Simulation summary

Q: What does Boltzmann transport at a constant relaxation time (r2SCAN's bands fitted to HSE06's, with spin-orbit coupling) give for AlCdSbTe (R3m) (temperature: 600, bands: hse06, doping: 19)?
A: The Seebeck coefficient with 10¹⁹ electrons per cm³ at 600 K from the bands alone is -360 μV/K, the conductivity mass with 10¹⁹ electrons per cm³ at 600 K is 0.25 mₑ, the complexity factor with 10¹⁹ electrons per cm³ at 600 K is 5.8, the peak power factor with electrons at 600 K for 10 fs is 64.6 μW/(cm K²), the peak power factor with electrons at 600 K for 10 fs along the best axis is 77.6 μW/(cm K²) and the ratio of the best axis's peak power factor with electrons at 600 K to the worst axis's at that doping is 2.1.

Q: What does r²SCAN give for InAuO<sub>2</sub> (P6<sub>3</sub>/mmc)?
A: The density is 9.67 g/cm³, the energy above competing phases is 22 meV/atom and the cohesive energy is 4.02 eV/atom.

Task: estimate the r2SCAN+rVV10 result for FeSbSe (P2<sub>1</sub>/c).
Answer: magnetic moment 0.00 μB/atom

Q: What does r²SCAN give for the GaZr<sub>4</sub>C<sub>2</sub>(023) surface (Cmcm)?
A: The work function is 3.54 eV.

Task: estimate the r²SCAN result for the UCa<sub>2</sub>SrN<sub>4</sub>(110) surface (Fmm2).
Answer: surface energy 1.55 J/m2

Q: What does r²SCAN give for Ni<sub>4</sub>Sr<sub>3</sub>Li<sub>3</sub>N<sub>4</sub> (Immm)?
A: The volume is 16.6 Å³/atom.

Task: estimate the r2SCAN+rVV10 result for the InGeSe<sub>3</sub>(0001) surface (R-3).
Answer: surface energy 0.14 J/m2

Task: estimate the HSE result for cubic CdSe (F-43m).
Answer: volume 29.0 Å³/atom
In experiments on CdSe (P63mc), the volume is 28.05 Å³/atom (diffraction).